crystal, space group, system, functional, remark, result, observed
WReS4, P-6m2, P = 2 GPa, rev-vdW-DF2, -, volume 17 Å³ per atom, -
β-tin Ge, I41/amd, -, GFN1-xTB (tight binding), without LO-TO splitting, highest zone-center phonon frequency 76 cm⁻¹, "Ge (Fd-3m): highest zone-centre phonon 300 cm⁻¹ (at room temperature, by Raman spectroscopy, on intrinsic Ge)"
wurtzite SiGe, P63mc, +1% biaxial strain in the (0001) plane, PBEsol, -, lowest optical phonon at the zone centre (negative if imaginary) 65.22 cm⁻¹, -
TiSe2O6, P21/c, -, PBE, -, volume 15 Å³ per atom, volume 13.75 Å³/atom (diffraction)
GeSi3, Pmn21, -, PBE0@PBE, -, theoretical smallest direct gap 1.575 eV, -
Mn7CoO12, R-3, -, PBE+U, -, volume 10 Å³ per atom, -
MgZn2S3, P3m1, -, PBEsol, -, mean electron effective mass 0.19 electron masses, -
ordered Ge0.5Si0.5O2, Fmmm, P = 3 GPa, PBE, -, lattice constant a 5.447 Å; lattice constant b 12.85 Å; lattice constant c 13.45 Å; density 2.325 g/cm³; mean distance to the nearest neighbour 1.655 Å; shortest distance from O to its first shell of neighbours 1.622 Å, -
ordered Mg0.5Zn0.5O, P3m1, "P3m1 site ordering, fraction of unlike pairs = 17%", LDA, -, formation energy -2.4 eV per atom, -
NaFeAsO4, Pnma, -, PBEsol+U, not the ground state, mean electron effective mass 0.39 electron masses, -
AuInSn, Amm2, uniaxially strained by +2% along [001], PBEsol, -, volume 24 Å³ per atom, -
CsCoNb2O7, Pmc21, -, r²SCAN, -, largest spin moment on one atom 2.940 μB, -
AsGa2AlN4, P-4m2, P = 9 GPa, PBE, -, theoretical band gap 0.0 eV, -
trirutile nickel tantalate, -, -, PBE, -, density 8.220 g/cm³; mean distance to the nearest neighbour 2.002 Å; lattice constant a 4.784 Å; lattice constant c 9.119 Å; mean distance from the Ni site to its 6 nearest neighbours 2.097 Å, "a = 4.716, c = 9.116 Å (50 K, neutron powder diffraction)"
NbWO5, Amm2, -, CHGNet 0.3.0 (machine-learned potential), -, lowest optical phonon at the zone centre (negative if imaginary) -72.70 cm⁻¹, -
LiH2OCl, Cmcm, "(100)-plane biaxial strain: +1.5%, cell clamped out of plane", r²SCAN, -, lowest optical phonon at the zone centre (negative if imaginary) 92.11 cm⁻¹, -
anatase-type zirconia, -, -, PBE0, -, theoretical band gap 6.3 eV, ZrO2 (phase not stated): band gap 5.7 eV (approximate)
RuCo2Ni3Si3, Amm2, -, SevenNet-l3i5 (machine-learned potential), doubtful: it relaxed to a cell whose proportions differ from the given one's by over 8%; without LO-TO splitting, highest zone-center phonon frequency 457 cm⁻¹, -
TaSiCSn, Pmm2, -, PBEsol, doubtful: it includes the strain energy of another functional's geometry, formation energy 0.5 eV per atom, -
dicalcium silicide, Fm-3m, -, r2SCAN+D3(BJ), -, shear modulus (Hill average) 28.66 GPa; Young's modulus (Hill average) 69.69 GPa; elastic constant C11 91.93 GPa; elastic constant C12 15.32 GPa; elastic constant C44 23.57 GPa, -
NbMoCN, C2, -, PBEsol, -, theoretical band gap 0.0 eV, -
KSbSe2, P2/c, "+4.5% uniaxial strain along [001], other dimensions held", HSE06@PBE, -, theoretical band gap 1.9 eV, -
CsAg3O2, P-3m1, -, PBE, without LO-TO splitting, highest zone-center phonon frequency 495 cm⁻¹, -
ruthenium, Fm-3m, -, r2SCAN+rVV10, -, bulk modulus 343 GPa, Ru (P63/mmc): bulk modulus 320.8 GPa (300 K)